{"compound": "rhombohedral ordered Sn₀.₂Si₀.₈C", "space_group": "R3m, no. 160", "method": "GFN1-xTB (tight binding)", "speed of sound (shear waves, polycrystal) [km/s]": 5.414, "elastic Debye temperature θD [K]": 789.0}
{"compound": "triclinic C₅H₆N₂O₅", "space_group": "P1̄, no. 2", "method": "rVV10", "calculated direct gap Eg,dir [eV]": 2.549}
{"compound": "orthorhombic Lu₃NbO₇", "space_group": "Pnma, no. 62", "method": "HSEsol", "calculated direct gap Eg,dir [eV]": 4.531, "harmonic mean of the directional hole effective masses [mₑ]": 1.668, "arithmetic mean of the Voigt and Reuss shear moduli [GPa]": 87.86, "Young's modulus E in the Hill approximation [GPa]": 221.7, "isotropic Poisson ratio (VRH)": 0.262, "longitudinal wave velocity of the polycrystalline aggregate [km/s]": 5.535, "observed": "Lu3NbO7 (alloy, Fm-3m): band gap 3.8 eV (absorption edge in optical transmission)"}
{"compound": "Ni7Ag2", "space_group": "P-62m", "system": "on the lattice of Ni7Cu2", "method": "r2SCAN meta-GGA", "net magnetic moment μ [μ_B/atom]": 0.49}
{"compound": "rhombohedral Pb₂SnHg₂Se₅", "space_group": "R3m, no. 160", "method": "AM05", "remark": "doubtful: it includes the strain energy of another functional's geometry", "E_form [eV/atom]": -0.43}
{"compound": "monoclinic CdAsI", "space_group": "P2₁/m, no. 11", "method": "rVV10", "DOS within ~0.2 eV of EF [states/eV per atom]": 0.191, "arithmetic mean of the Voigt and Reuss shear moduli [GPa]": 6.29, "Young's modulus E in the Hill approximation [GPa]": 17.32, "isotropic Poisson ratio (VRH)": 0.376}
{"compound": "tetragonal Cs₃TaSe₄", "space_group": "I4̄2m, no. 121", "system": "external pressure of 1.5 GPa", "method": "DFT (PBEsol)", "average volume per atom [Å³/atom]": 44.9}
{"compound": "tetragonal Sc₃CoPt₂", "space_group": "P4/mmm, no. 123", "system": "external pressure of 12 GPa", "method": "r2SCAN meta-GGA", "remark": "doubtful", "net magnetic moment μ [μ_B/atom]": 0.15}